DFT results

compound  symmetry  case  method  remark  result  measured
rhombohedral Sc2InGaO6  R3, no. 146  +2% (11-20) biaxial strain, out-of-plane dimension fixed  PBEsol  -  mean distance to the nearest neighbour 2.036 Å; shortest distance from O to its first shell of neighbours 1.975 Å; longest distance from O to its first shell of neighbours 2.293 Å  -
trigonal Ti3Nb3C4  P3m1, no. 156  -  PET-OMAD-S (machine-learned potential)  -  volume 12.6 Å³/atom  -
trigonal Sn3Si5  P3m1, no. 156  -  PBE  without LO-TO splitting  highest zone-center phonon 433 cm-1  -
W2MoS6  -  2D sheet  PBE  -  electron effective mass 0.37 m_e  -
monoclinic RuRh3Co2  C2/m, no. 12  (001) biaxial strain, ε = +1.2%  PBEsol  -  volume 12.7 Å³/atom  -
Ga5P2As2Sb  I-4m2  +1.2% biaxial strain in the (001) plane  PBEsol  -  calculated smallest direct gap 0.439 eV  -
orthorhombic NaLiAl2Se4  C222_1, no. 20  -  PET-OMat-S (machine-learned potential)  -  formation energy -1.04 eV/atom  -
zinc-blende gallium bismide  -  -  PBE  -  lattice constant a 6.442 Å; density 6.926 g/cm³; mean distance to the nearest neighbour 2.789 Å  -
trigonal VW2MoSe8  P3m1, no. 156  -  LDA  -  density of states within about 0.4 eV of the Fermi level 0.239 states/eV per atom; largest spin moment on one atom 0.052 μB  -
TlGaSSe  P3m1  -  PBE+D3(BJ)  -  calculated band gap 0.20 eV  -
cubic SrPbTi2O6  Fm-3m, no. 225  -  SevenNet-0 (machine-learned potential)  -  lowest optical phonon at the zone centre (negative if imaginary) -154.7 cm⁻¹  -
monoclinic Al2TaNbO8  Cm, no. 8  +2% (010) biaxial strain, out-of-plane dimension fixed  PBE  doubtful  electron effective mass 1.72 m_e  -
orthorhombic Ti2CuAl  Cmmm, no. 65  at 6 GPa  PBE  -  density of states within about 0.2 eV of the Fermi level 1.012 states/eV per atom; mean Fermi velocity 3.052 10⁵ m/s  -
trigonal Cd3SSeTe  P3m1, no. 156  (11-20) biaxial strain, ε = -1%  Stillinger-Weber (force field)  -  volume 28.3 Å³/atom  -
rhombohedral Pb4SSeTe2  R3m, no. 160  +3% (0001) biaxial strain, out-of-plane dimension fixed  rVV10  -  hole mass (harmonic mean over directions) 0.120 m_e  -
CsPbClBr2  P4/mmm  -  SevenNet-l3i5 (machine-learned potential)  -  bulk modulus 19 GPa  -
orthorhombic Se (elemental selenium)  Pmc2_1, no. 26  at 4.5 GPa  PBE  -  volume 21.5 Å³/atom  Se (P21/c) at ambient pressure: volume = 30.28 Å³/atom (diffraction)
rock-salt scandium monosulphide  Fm-3m, no. 225  -  PBEsol  -  density of states within about 0.2 eV of the Fermi level 0.508 states/eV per atom; mean Fermi velocity 7.532 10⁵ m/s  -
monoclinic Hg4ICl7  Pm, no. 6  -  PET-OMat-S (machine-learned potential)  doubtful: it relaxed to a cell whose proportions differ from the given one's by over 8%  lowest optical phonon at the zone centre (negative if imaginary) -107.5 cm⁻¹  -
hexagonal LaFeNi4  P-6m2, no. 187  (0001) biaxial strain, ε = +1.5%  PBEsol  -  lattice constant a 5.043 Å; lattice constant c 3.877 Å; density 8.354 g/cm³; mean distance to the nearest neighbour 2.504 Å; shortest distance from Ni to its first shell of neighbours 2.422 Å; longest distance from Ni to its first shell of neighbours 2.528 Å  -
Li2CoSe2  P-4m2  -  PBEsol  not the ground state  density of states within about 0.2 eV of the Fermi level 0.550 states/eV per atom; spin polarisation near the Fermi level -24.33 %; largest spin moment on one atom 2.038 μB  -
monoclinic Mn4CrB3O10  Cm, no. 8  -  PBE+U  -  lattice constant a 7.707 Å; lattice constant b 15.49 Å; lattice constant c 3.224 Å; β of the conventional cell 99.40 °  -
TaWMo2  Cmm2  -  PBEsol  -  lowest optical phonon at the zone centre (negative if imaginary) 101.8 cm⁻¹  -
Mo  Im-3m  -  revPBE  -  elastic constant C44 103.8 GPa; Poisson's ratio (Hill average) 0.299; longitudinal speed of sound in a polycrystal 6.489 km/s; transverse speed of sound in a polycrystal 3.476 km/s; elastic Debye temperature 458.4 K  C44 = 110 GPa (bcc, single crystal, 298 K), Poisson's ratio = 0.31 (bcc, 298 K), longitudinal speed of sound = 6.3 km/s, transverse speed of sound = 3497 m/s (bcc, polycrystal), Debye temperature = 380 K (bcc, 298 K)
TiSiO4  Pnc2  -  RPBE  -  calculated smallest direct gap 2.601 eV  -
rhombohedral Mn2SSe  R-3m, no. 166  -  BLYP  -  largest spin moment on one atom 3.928 μB  -
hexagonal ReWS2Se2  P-6m2, no. 187  -  PBE+D3(BJ)  -  magnetic moment 0.08 μB/atom  -
Y3Fe4Sn4  Immm  -  PBE  -  volume 20.8 Å³/atom  -
tetragonal tin(II) oxide  -  -  rev-vdW-DF2  -  bulk modulus 39 GPa  bulk modulus = 35 GPa (powder, energy-dispersive X-ray diffraction under pressure)
wurtzite aluminium antimonide  P6_3mc, no. 186  -  HSE03  -  calculated smallest direct gap 1.418 eV  AlSb (phase not stated): smallest direct gap = 2.3 eV (298 K, at zone centre)
Ga6Te3Se2S  -  2D sheet  r2SCAN+D3(BJ)  doubtful  electron affinity 3.99 eV  -
monoclinic SnSi3O8  C2/m, no. 12  -  rigid-ion Morse (force field)  -  volume 9.2 Å³/atom  -